Crystal, Space group, System, Theory, Remark, Result, experiment
cubic BiTe, Fm3̄m, -, r2SCAN, -, volume 33.9 Å³/atom, volume 33.85 Å³/atom (diffraction)
trigonal CoPd₃Sn₄, P3̄m1, -, r2SCAN+rVV10, -, volume 19.0 Å³/atom, -
ZrTa3Al2, Fmm2, -, PET-OMAD-S (machine-learned potential), -, shear modulus (Hill average) 69.58 GPa; Young's modulus (Hill average) 180.0 GPa; Poisson's ratio (Hill average) 0.294; longitudinal speed of sound in a polycrystal 4.691 km/s; transverse speed of sound in a polycrystal 2.535 km/s; elastic Debye temperature 323.9 K, -
trigonal Co₅Ir₂Pt₃, P3m1, -, TM, -, net moment 1.05 μB/atom, -
hexagonal Pb₃Pd₂, P6₃/mmc, -, r2SCAN, -, bulk modulus 78 GPa, -
rhombohedral CuF₆Y, R3̄m, -, BLYP, -, net moment 0.01 μB/atom, -
ReTe2Cl12, P-1, -1.2% uniaxial strain along [001], HSE06, -, net moment 0.20 μB/atom, -
orthorhombic FeRhZr₂, Cmmm, -, PBEsol, -, energy of formation -0.51 eV/atom, -
tetragonal Ag₂MgO₄Si, I4̄, at 6 GPa, SCAN, doubtful, hole mass (harmonic mean over directions) 2.394 m_e, -
hexagonal C₂InNb₄Sn, P6̄m2, -, PET-OMAD-S (machine-learned potential), -, elastic constant C44 95.62 GPa; Poisson's ratio (Hill average) 0.277; longitudinal speed of sound in a polycrystal 5.551 km/s; transverse speed of sound in a polycrystal 3.083 km/s; elastic Debye temperature 409.8 K, -
cubic AuMgSb, F4̄3m, -, TM, -, volume 22.2 Å³/atom, -
cubic Cs₂F₆Ir, Fm3̄m, -, r2SCAN, -, density of states within about 0.2 eV of the Fermi level 0.912 states/eV per atom; spin polarisation near the Fermi level -100 %; largest spin moment on one atom 0.716 μB, -
orthorhombic Al₂InPtSn₂Sr₃, Amm2, -, LDA, doubtful: it includes the strain energy of another functional's geometry, energy of formation -0.62 eV/atom, -
tetragonal Au₅Mg₂P₂, P4/mmm, -, r2SCAN, -, density of states within about 0.2 eV of the Fermi level 0.234 states/eV per atom, -
trigonal AgAl₆CoCu₂, P3m1, -, r2SCAN, -, calculated band gap 0.00 eV, -
Sc4W3S, Cmmm, -, HISS, -, volume 19.1 Å³/atom, -